Computed values

Q: What does DFT (PBEsol) give for cubic perovskite CsMgF₃?
A: The cell volume per atom is 14.6 Å^3/atom.

Task: estimate the WC result for ordered Mg₀.₅Zn₀.₅O [Cm].
Answer: cell volume per atom 12.0 Å^3/atom

Task: estimate the PET-OMat-S (machine-learned potential) result for KBTe₂ [Cm] (at 5 GPa).
Answer: cell volume per atom 26.2 Å^3/atom

Task: estimate the SevenNet-l3i5 (machine-learned potential) result for MnFePtNi [Pmmm].
Answer: cell volume per atom 12.7 Å^3/atom

Task: estimate the DFT (PBEsol) result for In₆PAs₅ [P3m1] (-1.2% biaxial strain in the (0001) plane).
Answer: cell volume per atom 27.3 Å^3/atom

Q: What does DFT (PBEsol) give for Sc₂InGaAl₂N₆ [C2] (C2 order with 71% unlike pairs)?
A: The cell volume per atom is 10.3 Å^3/atom.

Task: estimate the PET-OMat-S (machine-learned potential) result for ordered Cd₀.₆Zn₀.₄S [R3m].
Answer: cell volume per atom 23.7 Å^3/atom

Task: estimate the PET-OMat-S (machine-learned potential) result for ordered SbP₀.₅As₁.₅Ga [Pm].
Answer: cell volume per atom 28.2 Å^3/atom

Q: What does DFT (PBE) give for ordered W₀.₅Mo₀.₅O₃ [P4cc]?
A: The cell volume per atom is 14.0 Å^3/atom.

Task: estimate the DFT (PBE) result for YGaAl₂N₄ [P3m1].
Answer: cell volume per atom 12.7 Å^3/atom

Task: estimate the DFT (PBE) result for CoAl5 [P2/m].
Answer: cell volume per atom 14.7 Å^3/atom

Q: What does GFN1-xTB (tight binding) give for hexagonal diamond Sn [P63/mmc]?
A: The cell volume per atom is 34.5 Å^3/atom.
In experiments on Sn (I41/amd), the volume is 27.06 Å³/atom (298 K, diffraction).

Q: What does DFT (PBE) give for LiAg₃Cl₄ [C2/m] (-1.5% biaxial strain in the (001) plane)?
A: The cell volume per atom is 20.8 Å^3/atom.

Q: What does DFT (PBEsol) give for FePtNi₆ [Pmm2] (+1% biaxial strain in the (001) plane)?
A: The cell volume per atom is 11.3 Å^3/atom.

Q: What does DFT (PBE) give for D022 TaAl₃?
A: The cell volume per atom is 15.9 Å^3/atom.
In experiments on it, the volume is 15.75 Å³/atom (293 K, diffraction).

Q: What does DFT (PBEsol) give for B2 HgMn (-1% uniaxial strain along [001])?
A: The cell volume per atom is 16.9 Å^3/atom.
In the lab, unstrained HgMn (Pm-3m) shows a volume of 18.38 Å³/atom (diffraction).